{"formula": "Li3Ag3Sn2", "sg": "Pmm2, #25", "case": "-1% biaxial strain parallel to (001)", "xc": "DFT-PBE", "DOS within ~0.2 eV of EF [states/eV per atom]": 0.269, "strain energy [meV per atom]": 1.012, "average in-plane normal stress (+ tensile, − compressive) [GPa]": -0.862}
{"formula": "Fe3Ni2", "sg": "Fmmm, #69", "case": "-0.5% biaxial strain parallel to (001)", "experiment": "unstrained Fe0.6Ni0.4 (alloy, Fm-3m): ordered moment = 2.44 μB (polycrystal, for Fe, 298 K, disordered, neutron scattering)", "xc": "rSCAN", "DOS within ~0.2 eV of EF [states/eV per atom]": 0.732, "spin polarization around the Fermi energy [%]": -63.37, "maximum spin magnetic moment on a single atom [μ_B]": 2.745}
{"formula": "Sn2CS", "sg": "P63/mmc, #194", "xc": "DFT-PBEsol", "DOS within ~0.2 eV of EF [states/eV per atom]": 0.317}
{"formula": "ZrTe2", "sg": "P-3m1", "case": "on the lattice of PtTe2", "xc": "LDA (VWN)", "DOS within ~0.2 eV of EF [states/eV per atom]": 0.525, "mean Fermi velocity ⟨vF⟩ [10⁵ m/s]": 4.266}
{"formula": "TaNiH", "sg": "Amm2", "xc": "DFT-r2SCAN", "DOS within ~0.2 eV of EF [states/eV per atom]": 0.677, "mean Fermi velocity ⟨vF⟩ [10⁵ m/s]": 4.337}
{"formula": "TiNbSiGe", "sg": "Pmm2, #25", "xc": "DFT-r2SCAN", "DOS within ~0.2 eV of EF [states/eV per atom]": 0.486}
{"formula": "Sr2TiRuO6", "sg": "P4/mmm, #123", "case": "under 2 GPa", "xc": "DFT-PBEsol", "DOS within ~0.2 eV of EF [states/eV per atom]": 0.357}
{"formula": "AuCuSn2", "sg": "P-3m1, #164", "case": "+3% [1-100] uniaxial strain", "xc": "DFT (LDA)", "DOS within ~0.2 eV of EF [states/eV per atom]": 0.324}
{"formula": "HfWO4", "sg": "P4/mmm, #123", "case": "+3% (110) biaxial strain, out-of-plane dimension fixed", "xc": "DFT-PBE", "DOS within ~0.2 eV of EF [states/eV per atom]": 0.927, "strain energy [meV per atom]": 36.99, "average in-plane normal stress (+ tensile, − compressive) [GPa]": 16.93}
{"formula": "CeLaSb2Te2", "sg": "P4mm, #99", "case": "-1.5% [100] uniaxial strain", "xc": "DFT-PBEsol", "remark": "doubtful", "DOS within ~0.2 eV of EF [states/eV per atom]": 1.036, "spin polarization around the Fermi energy [%]": 71.94}
{"formula": "Nb2CoCuSn2", "sg": "P3m1, #156", "xc": "DFT-PBEsol", "DOS within ~0.2 eV of EF [states/eV per atom]": 0.801}
{"formula": "NbMoO5", "sg": "Amm2, #38", "case": "under uniaxial strain of -1.5% in the [001] direction, other dimensions fixed", "xc": "DFT-PBEsol", "DOS within ~0.2 eV of EF [states/eV per atom]": 0.301, "spin polarization around the Fermi energy [%]": 28.79, "maximum spin magnetic moment on a single atom [μ_B]": 0.445, "strain energy [meV per atom]": 2.960, "σ (uniaxial, tension positive) [GPa]": -4.007}
{"formula": "WSnSe4", "sg": "P-6m2, #187", "case": "+1.2% biaxial strain parallel to (0001)", "xc": "DFT (LDA)", "DOS within ~0.2 eV of EF [states/eV per atom]": 0.311, "average in-plane normal stress (+ tensile, − compressive) [GPa]": 1.463}
{"formula": "Sr2N (strontium subnitride)", "sg": "R-3m, #166", "case": "under uniaxial strain of +2.4% in the [0001] direction, other dimensions fixed", "xc": "PW91", "DOS within ~0.2 eV of EF [states/eV per atom]": 0.316, "mean Fermi velocity ⟨vF⟩ [10⁵ m/s]": 4.767, "strain energy [meV per atom]": 1.933, "σ (uniaxial, tension positive) [GPa]": 0.929}
{"formula": "HfNbSe4", "sg": "P2/m, #10", "xc": "DFT (LDA)", "DOS within ~0.2 eV of EF [states/eV per atom]": 0.437}
{"formula": "IrNiSi", "sg": "F-43m, #216", "xc": "LDA (VWN)", "DOS within ~0.2 eV of EF [states/eV per atom]": 0.815, "mean Fermi velocity ⟨vF⟩ [10⁵ m/s]": 3.609}
{"formula": "ordered In0.25Ga0.75Te", "sg": "P3m1, #156", "case": "+1% biaxial strain parallel to (0001)", "xc": "rev-vdW-DF2", "remark": "doubtful", "DOS within ~0.2 eV of EF [states/eV per atom]": 0.027}
{"formula": "Re3B", "sg": "Cmcm, #63", "case": "under 20 GPa", "xc": "DFT-PBEsol", "DOS within ~0.2 eV of EF [states/eV per atom]": 0.521}
{"formula": "Ga2B2N3As", "sg": "R3m", "case": "at 1 GPa", "xc": "rev-vdW-DF2", "DOS within ~0.2 eV of EF [states/eV per atom]": 0.094}
{"formula": "CuAsF4", "sg": "Cmmm", "case": "at 12 GPa", "xc": "DFT-PBE", "DOS within ~0.2 eV of EF [states/eV per atom]": 0.481, "spin polarization around the Fermi energy [%]": -67.09, "maximum spin magnetic moment on a single atom [μ_B]": 0.214}
{"formula": "NbMoCSi", "sg": "R3m, #160", "case": "-1.2% biaxial strain parallel to (11-20)", "xc": "DFT-PBEsol", "DOS within ~0.2 eV of EF [states/eV per atom]": 0.841, "mean Fermi velocity ⟨vF⟩ [10⁵ m/s]": 3.603, "strain energy [meV per atom]": 3.271, "average in-plane normal stress (+ tensile, − compressive) [GPa]": -3.258}
{"formula": "Pd3AlPb2Br2", "sg": "Imm2, #44", "xc": "DFT-PBE", "remark": "doubtful: the k-mesh, or the interpolation on it, may be too coarse", "DOS within ~0.2 eV of EF [states/eV per atom]": 0.352}
{"formula": "ordered Ta0.5Nb0.5W", "sg": "F-43m, #216", "xc": "PBE+SOC", "DOS within ~0.2 eV of EF [states/eV per atom]": 0.694, "mean Fermi velocity ⟨vF⟩ [10⁵ m/s]": 6.636}
{"formula": "CrVO4", "sg": "Cmmm", "case": "-2% uniaxial strain along [001]", "experiment": "unstrained CrVO4 (Cmcm): ordered moment = 2.1 μB (powder, for Cr, 4.2 K, low-resolution neutron diffraction)", "xc": "DFT-PBEsol", "DOS within ~0.2 eV of EF [states/eV per atom]": 0.348, "spin polarization around the Fermi energy [%]": 91.68, "maximum spin magnetic moment on a single atom [μ_B]": 2.227}